Simulation summary

Formula, Symmetry, Case, Functional, Remark, Result, experiment
ordered Ga₀.₄Al₀.₆As, #44, -, r²SCAN, -, E_f -0.56 eV per atom, -
Se1 Zn1, #156, (0001) in-plane biaxial strain of +1%, r²SCAN, -, unit-cell parameter a 4.043 Å; c-axis length 26.07 Å; density 5.196 g cm⁻³; nearest-neighbor distance averaged over all atoms 2.458 Å; d_min(Se–first shell) 2.455 Å; d_max from Se to its first coordination shell 2.469 Å, unstrained Se1 Zn1 (F-43m): density = 5.27 g/cm³ (Irtran 4)
Al1 Te1, #166, (0001) in-plane biaxial strain of -1.5%, r²SCAN+D3(BJ), -, unit-cell parameter a 4.030 Å; c-axis length 26.14 Å; density 4.188 g cm⁻³; nearest-neighbor distance averaged over all atoms 2.601 Å; d_min(Al–first shell) 2.544 Å; d_max from Al to its first coordination shell 2.658 Å, -
Au1 Ga1 Se1 Te1, #9, -, HSE, doubtful: it relaxed to a cell whose proportions differ from the given one's by over 8%, mean atomic volume 27.6 Å³/atom, -
Ag2 Cu1 Ni9, #12, -, GGA-PBEsol, doubtful: it relaxed to a cell whose proportions differ from the given one's by over 8%, mean atomic volume 11.6 Å³/atom, -
In4GaNAs4, I-4, -, HSE, -, lowest ω_opt(Γ) (< 0 if imaginary) 64.69 cm⁻¹, -
body-centered cubic Au, -, -, MACE-MPA-0 (machine-learned potential), -, mean atomic volume 18.2 Å³/atom, Au (Fm-3m): volume = 16.96 Å³/atom (diffraction)
Ru3 Ta1 W1, #63, -, LDA, -, mean atomic volume 14.8 Å³/atom, -
PbTi2SnO6, Amm2, +1.2% biaxial strain in the (001) plane, mBEEF, -, mean atomic volume 14.2 Å³/atom, -
Ag1 I4 Li2 Na1, #121, "ε_[110] = -4.5%, uniaxial", GGA-PBEsol, without LO-TO splitting, highest optical phonon frequency at Γ 291 cm⁻¹, -
Cd2 Mg1 S4 Zn1, #160, -, r²SCAN, -, lowest ω_opt(Γ) (< 0 if imaginary) 34.29 cm⁻¹, -
K1 N2 Ta1, #122, -, PBE0-1/3, -, theoretical smallest direct gap 4.965 eV, "K1 N2 Ta1 (Pbca): band gap = 2.5 eV (powder, diffuse reflectance)"
ordered Sn₀.₁Si₀.₉, #82, -, B1WC, -, theoretical smallest direct gap 1.891 eV, -
At1 O2 V1, #63, fixed TaO₂At cell, HSE06+D3(BJ), -, theoretical band gap 0.00 eV, -
F3 Li3 O3 W1, #146, -, G0W0+BSE, -, binding energy E_bind of the lowest momentum-direct exciton 2.976 eV; energy of the lowest optically active exciton 5.939 eV; RI at 589 nm (incl. excitons) 1.711, -
Ga6Si5, R-3c, -, r²SCAN+D3(BJ)-ATM, -, mean atomic volume 18.6 Å³/atom, -
CuGa2AsSe2, I-4m2, -, PET-MAD-S 1.6 (machine-learned potential), -, mean atomic volume 22.3 Å³/atom, -
Sc6Ru2Li3Ag, I4mm, -, r²SCAN, -, electronic density of states near the Fermi level (within about 0.4 eV) 0.766 states/eV per atom; frequency of the highest optical mode at Γ in the computed cell 378.7 cm⁻¹; mixing energy relative to Sc₃RuAg₂ and Sc₃RuLi₂ in the P4/mmm structure -15.55 meV atom⁻¹, -
Ca1 Pd2 Sn1, #12, -, r²SCAN, -, mean atomic volume 21.2 Å³/atom, -
Ba1 La1 Mg2, #123, -, GGA-PBEsol, -, electronic density of states near the Fermi level (within about 0.2 eV) 1.074 states/eV per atom; ⟨vF⟩ 2.877 10⁵ m/s; Hill shear modulus 14.88 GPa; E_VRH 37.47 GPa; c11 57.97 GPa; c12 -0.36 GPa, -
Ni2 Ti1, #63, "ε_[010] = +1%, uniaxial", HSE, "doubtful: the average over energy may be far from the value at the Fermi level itself, and can even change the other way", electronic density of states near the Fermi level (within about 0.2 eV) 0.536 states/eV per atom, -
As2 La1 Ta1, #166, -, rev-vdW-DF2, -, mean atomic volume 22.7 Å³/atom, -
Al2 B3 N1 P4, #160, -, r²SCAN, without LO-TO splitting, highest optical phonon frequency at Γ 967 cm⁻¹, -
Br6 V1 Zr1, #162, -, vdW-DF2, -, maximum site-projected spin moment 2.421 μ_B, -
Ti5NbRh2, P-4m2, -, LDA, doubtful: it includes the strain energy of another functional's geometry, E_f -0.43 eV per atom, -
Fe1 Pt4 Ru1, #65, -, HSEsol, -, electronic density of states near the Fermi level (within about 0.4 eV) 0.459 states/eV per atom; spin polarization around the Fermi energy 7.51 %; maximum site-projected spin moment 3.715 μ_B, -
Ba1 Cu4 O4 Sr1, #119, -, r²SCAN, -, frequency of the highest optical mode at Γ in the computed cell 601.4 cm⁻¹; mixing energy relative to BaCu₂O₂ and SrCu₂O₂ in the I41/amd structure 8.587 meV atom⁻¹, -
Bi1 O10 Sb3 Si2, #1, -, HSE, doubtful: it includes the strain energy of another functional's geometry, mixing energy relative to Bi₂SiO₅ and Sb₂SiO₅ in the Cmc21 structure -0.982 meV atom⁻¹, -
Hf1 O6 Si2, #8, fixed HfTi₂O₆ cell, r²SCAN+rVV10, -, theoretical smallest direct gap 2.900 eV, -
Sc3Zn, I4/mmm, -, HSE, doubtful: it relaxed to a cell whose proportions differ from the given one's by over 8%, electronic density of states near the Fermi level (within about 0.2 eV) 0.812 states/eV per atom; ⟨vF⟩ 3.038 10⁵ m/s; c11 -9.76 GPa; c12 156.3 GPa; c13 35.17 GPa; c33 117.0 GPa, -
Ag8 Mo1, #139, -, GGA-PBEsol, -, shear sound speed (polycrystalline) 1.689 km/s; θD from elastic constants 221.9 K, -
O4 Ru1 V1, #65, -, revTPSS, "doubtful: the cells may be in different spin or electronic states, so their differences needn't come from the stated change", electronic density of states near the Fermi level (within about 0.2 eV) 0.589 states/eV per atom, -